the (001) CaMnF₆ surface (Fm-3m) (4.0 Å slab) was studied in r2SCAN meta-GGA, where its largest spin moment on one atom equals 2.734 μB.
Within vdW-DF2, neutral Ge on the Ni site (Ge_Ni) in LaNiRuGe₂ (I-4m2) (25 atoms per supercell) is found to have a density of states within about 0.4 eV of the Fermi level of 0.705 states/eV per atom.
Within r2SCAN meta-GGA, neutral Sc on the Y site (Sc_Y) in YScAgIn (F-43m) (32 atoms per supercell) is found to have a density of states within about 0.4 eV of the Fermi level of 0.735 states/eV per atom.
the (010) CoAl₂Si₂ surface (C2/m) (7.3 Å slab) was studied in DFT-LDA (remark: doubtful: it includes the strain energy of another functional's geometry), where its surface energy equals 1.55 J/m².
An Ir dopant on a Co site (Ir_Co) in ScHfRuCo (F-43m) (1 out of 8) was studied in SevenNet-l3i5 (machine-learned potential), where its substitution energy equals -1.29 eV.
Within r2SCAN meta-GGA, the (001) Fe₂Ir surface (Cmcm) (4.0 Å slab) (remark: not the ground state) is found to have a net magnetic moment of 2.15 μB per atom.
Within r2SCAN meta-GGA, the (110) ScInZnSe₃ surface (Cmcm) (7.5 Å slab) is found to have an ionization potential of 5.53 eV.
Within r2SCAN+D3(BJ), the (001) Ba₂Si surface (Pnma) (5.0 Å slab) is found to have a surface energy of 0.43 J/m².
Within MS-B86bl, the (11-20) Rb₄PtAs₂ surface (R-3m) (14.5 Å slab) is found to have a work function of 1.93 eV.
the (110) NaBaHgBi surface (F-43m) (11.3 Å slab) was studied in HISS+SOC, where its electron affinity equals 2.53 eV.
double perovskite Ca₂FeOsO₆ (P2₁/c) was studied in HSE06 hybrid DFT (remark: doubtful), where its calculated widest gap near the Fermi level equals 2.171 eV, its calculated gap between filled and empty levels equals 2.171 eV and its largest spin moment on one atom equals 4.158 μB. As measured, it has a band gap of 1.2 eV.
Within DFT (PBEsol), the (010) TiMo₃ surface (Cmmm) (9.0 Å slab) is found to have a surface energy of 2.82 J/m².
Within HSE06 hybrid DFT, FeRh4 (I4/mmm) (remark: not the ground state) is found to have a largest spin moment on one atom of 3.601 μB.
Within r2SCAN meta-GGA, WSO₂ (Cmmm) is found to have a formation energy of -1.30 eV per atom.
Nb4NiPdS8 (P-1) was studied in r2SCAN meta-GGA, where its formation energy equals -1.04 eV per atom.
TiAg₂Ga (P4/mmm) was studied in r2SCAN meta-GGA, where its volume equals 16.9 Å³ per atom.
the (110) NaTl₂AlF₆ surface (Fm-3m) (8.8 Å slab) was studied in DFT-LDA, where its calculated band gap equals 3.88 eV.
the (100) TiV₂N surface (P4/nmm) (9.0 Å slab) was studied in DFT (PBEsol), where its work function equals 3.62 eV.
Within HISS, a vanadium dopant on a Hf site in Hf₂MoO₆ (C2/m) (with 25% vanadium) is found to have a net spin moment of the cell of 5 μB and a largest spin moment on one atom of 1.707 μB.
TaNbGe₄ (C2/m) was studied in HISS, where its density of states within about 0.4 eV of the Fermi level equals 0.225 states/eV per atom.
Within DFT (PBEsol), CdBe₃Te₄ (I-42m) is found to have a formation energy of -0.32 eV per atom.
the (010) Mn₂TiS₄ surface (C2/m) (8.2 Å slab) was studied in r2SCAN meta-GGA (remark: doubtful), where its surface energy equals 0.49 J/m².
A (010) film of Ca₂VO₄ (thickness ≈ 14 Å, indices referred to the ordered cell, Sr substituted for the outermost Ca) was studied in r2SCAN meta-GGA, where its net magnetic moment equals 0.14 μB per atom.
Within AM05, a Ge dopant on a B site (Ge_B) in Li₂AlBS₄ (I-4) (1 out of 8) (remark: doubtful: it includes the strain energy of another functional's geometry) is found to have a substitution energy of 1.45 eV.